First-principles data

DFT-r2SCAN gives Pb3MgS4 [Amm2] (remark: doubtful) a mean electronic dielectric constant ε∞ of 9.388 and a zero-frequency electronic refractive index (directional average) of 3.064.
DFT-r2SCAN gives thortveitite-type scandium digermanate (-1.5% biaxial strain in the (100) plane) a mean electronic dielectric constant ε∞ of 3.587 and a zero-frequency electronic refractive index (directional average) of 1.894. When unstrained Sc2Ge2O7 (C2/m) is measured, the refractive index is 1.847.
DFT-r2SCAN predicts that MgGaTlSe2Te2 [C2] (remark: doubtful) has a mean electronic dielectric constant ε∞ of 9.410 and a zero-frequency electronic refractive index (directional average) of 3.068.
DFT-PBEsol gives MgZn3TeS2Se [Amm2, orthorhombic] (remark: doubtful) a mean electronic dielectric constant ε∞ of 6.726 and a zero-frequency electronic refractive index (directional average) of 2.593.
r²SCAN+D3(BJ) gives PoAlGaS4 [I-4, tetragonal] a mean electronic dielectric constant ε∞ of 6.220, a zero-frequency electronic refractive index (directional average) of 2.494 and a ne − no of -0.407.
DFT-PBEsol predicts that K2Ba2AsP [P-4m2, tetragonal] (remark: doubtful) has a mean electronic dielectric constant ε∞ of 6.258 and a zero-frequency electronic refractive index (directional average) of 2.502.
DFT-PBEsol gives Ba3As2P4N8O6 [P-1, triclinic] a mean electronic dielectric constant ε∞ of 4.038 and a zero-frequency electronic refractive index (directional average) of 2.010.
r²SCAN+D4 predicts that zinc aluminum gallium oxide (Zn2Al3GaO8) [R-3m, rhombohedral] has a mean electronic dielectric constant ε∞ of 3.364, a zero-frequency electronic refractive index (directional average) of 1.834 and a ne − no of 0.028.
GAM predicts that Cd4SeS3 [Amm2] (remark: doubtful) has a mean electronic dielectric constant ε∞ of 5.664 and a zero-frequency electronic refractive index (directional average) of 2.380. As measured, CdSe0.25S0.75 (alloy, P63mc) has a refractive index of 2.32 (film, transmission).
DFT-r2SCAN gives calcium indium oxide (CaIn2O4) [Fd-3m, cubic] a mean electronic dielectric constant ε∞ of 3.715, a zero-frequency electronic refractive index (directional average) of 1.927 and a ne − no of 0.000.
BLYP predicts that cesium gallium chloride (Cs2GaCl5) [I4mm, tetragonal] has a mean electronic dielectric constant ε∞ of 2.378, a zero-frequency electronic refractive index (directional average) of 1.542 and a ne − no of -0.043.
DFT-r2SCAN predicts that Sr2In2O2Te3 [C2/m] (on the lattice of Sr2Bi2O2Te3) (remark: doubtful) has a mean electronic dielectric constant ε∞ of 8.506 and a zero-frequency electronic refractive index (directional average) of 2.917.
DFT-r2SCAN gives barium lutetium oxide (Ba3Lu4O9) [R3, rhombohedral] a mean electronic dielectric constant ε∞ of 4.011, a zero-frequency electronic refractive index (directional average) of 2.003 and a ne − no of 0.035.
DFT-r2SCAN gives 6H hexagonal perovskite Ba3SrTa2O9 a mean electronic dielectric constant ε∞ of 3.707, a zero-frequency electronic refractive index (directional average) of 1.925 and a ne − no of -0.085.
r²SCAN+D3(BJ)-ATM predicts that Mg2Bi2S4IBr [Cm] has a mean electronic dielectric constant ε∞ of 6.684 and a zero-frequency electronic refractive index (directional average) of 2.585.
DFT-r2SCAN predicts that zirconium rhodium antimonide (ZrRhSb) [F-43m, cubic] has a mean electronic dielectric constant ε∞ of 15.11, a zero-frequency electronic refractive index (directional average) of 3.888 and a ne − no of 0.000.
DFT-PBEsol predicts that TeSeO6 [R-3] (+1.2% uniaxial strain along [0001]) (remark: doubtful) has a mean electronic dielectric constant ε∞ of 6.495 and a zero-frequency electronic refractive index (directional average) of 2.548.
DFT (LDA) predicts that Mg5SSe4 [I4/mmm] (+1.5% biaxial strain in the (001) plane) has a mean electronic dielectric constant ε∞ of 6.534, a zero-frequency electronic refractive index (directional average) of 2.556 and a ne − no of -0.020.
DFT-r2SCAN gives cesium potassium hydride (Cs3KH4) [Cmmm, orthorhombic] a mean electronic dielectric constant ε∞ of 2.825 and a zero-frequency electronic refractive index (directional average) of 1.681.
DFT-PBEsol predicts that indium gallium aluminum phosphide (In2Ga4AlP7) [Imm2, orthorhombic] (+2% uniaxial strain along [100], other dimensions held) (remark: doubtful) has a mean electronic dielectric constant ε∞ of 10.70 and a zero-frequency electronic refractive index (directional average) of 3.270.
DFT (LDA) predicts that KO2Cl [Cmcm, orthorhombic] has a mean electronic dielectric constant ε∞ of 2.664 and a zero-frequency electronic refractive index (directional average) of 1.632.
DFT-r2SCAN predicts that RbMgAuTe2 [Cmme] has a mean electronic dielectric constant ε∞ of 5.149 and a zero-frequency electronic refractive index (directional average) of 2.269.
DFT-r2SCAN gives Zn6SSe2Te3 [Pm, monoclinic] a mean electronic dielectric constant ε∞ of 7.083 and a zero-frequency electronic refractive index (directional average) of 2.661.
r²SCAN+D3(BJ)-ATM predicts that BST 50/50 (BaSrTi2O6) [Fm-3m, cubic] has a mean electronic dielectric constant ε∞ of 5.832, a zero-frequency electronic refractive index (directional average) of 2.415 and a ne − no of 0.000. Measurements on Ba0.5Sr0.5TiO3 (alloy, Pm-3m) find an electronic permittivity of 5.48 (298 K, square of refractive index, film deposited at 50% OMR, refractive index squared) and a refractive index of 1.97 (film, at 800 nm).